Simulation summary

Compound & Space group & Case & Method & Atomic volume [Å3/atom] & lab value \\
\hline
MoIr$_{4}$Al$_{3}$ & No. 123 & - & r2SCAN+rVV10 & 13.9 & - \\
GeV$_{2}$S$_{4}$Se$_{2}$ & No. 164 & - & rVV10 & 19.8 & - \\
Lu$_{3}$AsS$_{2}$ & No. 164 & - & DFT (LDA) & 19.4 & - \\
scheelite-type ZrGeO$_{4}$ & - & under biaxial strain of +1.5% in the (001) plane & rigid-ion Morse (force field) & 10.7 & unstrained ZrGeO4 (I41/a): volume = 10.41 Å³/atom (diffraction) \\
RbAuS & No. 63 & - & DFT (r2SCAN) & 30.3 & volume = 29.63 Å³/atom (diffraction) \\
AgTaF$_{6}$ & No. 132 & - & DFT-PBEsol & 14.8 & volume = 14.98 Å³/atom (diffraction) \\
Cs2SnClBr5 & I4mm & - & DFT (LDA) & 31.4 & - \\
Ti2Al2CN & Imm2 & - & MACE-MPA-0 (machine-learned potential) & 12.0 & - \\
Cs$_{2}$KLa$_{3}$Te$_{6}$ & No. 12 & - & r2SCAN+D3(BJ) & 41.8 & - \\
Ba$_{2}$AuAlO$_{4}$ & No. 123 & - & DFT (LDA) & 15.0 & - \\
CdAsP & No. 24 & - & DFT (r2SCAN) & 23.9 & - \\
Cs2K2Mg4SbP3 & I4mm & - & DFT-PBEsol & 28.6 & - \\
HgCd$_{4}$SeTe$_{4}$ & No. 160 & - & DFT-PBEsol & 33.0 & - \\
zinc-blende AlSb & - & - & PBEsol+D3 & 28.7 & volume = 28.86 Å³/atom (diffraction) \\
HfNb$_{2}$TaC$_{4}$ & No. 47 & - & PET-MAD-S 1.6 (machine-learned potential) & 11.5 & - \\
In$_{2}$BAl$_{2}$Sb$_{5}$ & No. 44 & - & PET-OMat-S (machine-learned potential) & 29.8 & - \\